First-principles data

rhombohedral Nb4Au2TlCN (space group R3m) was studied in DFT (r2SCAN), where its average volume per atom equals 15.8 Å^3/atom. monoclinic SrYO (space group C2/m) was studied in r2SCAN+rVV10, where its average volume per atom equals 32.4 Å^3/atom. orthorhombic NbSCl (space group Pmmn) was studied in vdW-DF3-opt2, where its average volume per atom equals 19.3 Å^3/atom. Within DFT (r2SCAN), trigonal Sr2Mg7As6 (space group P-31m) is found to have an average volume per atom of 23.9 Å^3/atom. Measurements on LaAlO3 (R-3c) find a volume of 10.85 Å³/atom (diffraction). rhombohedral perovskite lanthanum aluminium oxide was studied in DFT-PBEsol, where its average volume per atom equals 10.8 Å^3/atom. As measured, PtAs2 (Pa-3) has a volume of 17.70 Å³/atom (diffraction). Within rev-vdW-DF2, cubic platinum diarsenide (space group Pa-3) is found to have an average volume per atom of 18.3 Å^3/atom. CaSnSe2 (space group Imma) was studied in r2SCAN+rVV10, where its average volume per atom equals 26.5 Å^3/atom. Within r2SCAN+rVV10, rhombohedral RbScTe2 (space group R-3m) is found to have an average volume per atom of 33.6 Å^3/atom. Ruddlesden–Popper Ba3Sn2O7 was studied in r2SCAN+rVV10, where its average volume per atom equals 15.3 Å^3/atom. Within r2SCAN+rVV10, orthorhombic CdAl4As2Se4 (space group C222) is found to have an average volume per atom of 24.5 Å^3/atom. Experiment gives CaCu3Ti4O12 (Im-3) a volume of 10.09 Å³/atom (diffraction). CaCu3Ti4O12 (space group Im-3) was studied in r2SCAN+U, where its average volume per atom equals 10.1 Å^3/atom. cubic IrBe4Al (space group F-43m) was studied in DFT (r2SCAN), where its average volume per atom equals 9.4 Å^3/atom. tetragonal Cu2BeSiTe4 (space group I-42m) was studied in r2SCAN+rVV10, where its average volume per atom equals 24.8 Å^3/atom. Within r2SCAN+U, tetragonal BaCu2O4 (space group P4/mbm) is found to have an average volume per atom of 15.9 Å^3/atom. In experiments on MgTa2O6 (P42/mnm), the volume is 11.38 Å³/atom (diffraction). Within DFT (r2SCAN), trigonal magnesium ditantalate (space group P-31m) is found to have an average volume per atom of 11.7 Å^3/atom. Within DFT (r2SCAN), Lu5Cu4Zr10N20 (space group C2/m) is found to have an average volume per atom of 13.6 Å^3/atom. triclinic Ba3HSi5B7O24 (space group P1) was studied in DFT (r2SCAN), where its average volume per atom equals 11.7 Å^3/atom. monoclinic CsRbSc6Hf4N12 (space group P2/m) was studied in DFT (r2SCAN), where its average volume per atom equals 13.1 Å^3/atom. tetragonal NbIr2 (space group I4/mmm) (spin polarisation off) was studied in DFT (r2SCAN), where its average volume per atom equals 15.3 Å^3/atom. TlAgCd2As2S6 (space group I-42m) was studied in r2SCAN+rVV10, where its average volume per atom equals 24.2 Å^3/atom. Within DFT (r2SCAN), monoclinic LiCu5Pt6O12 (space group P2/m) is found to have an average volume per atom of 11.7 Å^3/atom. Bi3NbMoO8Cl4 (space group P21/m) was studied in r2SCAN+rVV10, where its average volume per atom equals 17.1 Å^3/atom. Within DFT (r2SCAN), orthorhombic Ba24Zr3RuO31S (space group Pmm2) is found to have an average volume per atom of 20.9 Å^3/atom. Within HSE06+D3, tetragonal CsCaSb (space group P4/nmm) is found to have an average volume per atom of 40.4 Å^3/atom. Within DFT (r2SCAN), orthorhombic TaCuAs2 (space group Pnma) (spin polarisation off) is found to have an average volume per atom of 16.9 Å^3/atom. Within DFT (r2SCAN), orthorhombic B4AsP3 (space group Pmn21) is found to have an average volume per atom of 12.1 Å^3/atom. tetragonal ZrInBi (space group P4/nmm) was studied in r2SCAN+rVV10, where its average volume per atom equals 24.8 Å^3/atom. Within DFT (r2SCAN), monoclinic Sc8C2N3 (space group C2/m) is found to have an average volume per atom of 15.1 Å^3/atom. monoclinic NaSi6N4 (space group Cc) was studied in DFT (r2SCAN), where its average volume per atom equals 13.6 Å^3/atom. Within DFT (r2SCAN), Ir4GaGe4 (space group P-4c2) is found to have an average volume per atom of 16.4 Å^3/atom. Within r2SCANh, monoclinic Y11AgTa4O28 (space group P2) is found to have an average volume per atom of 13.2 Å^3/atom. triclinic Zr4Ta9CuC11 (space group P1) (spin polarisation off) was studied in DFT (r2SCAN), where its average volume per atom equals 12.4 Å^3/atom.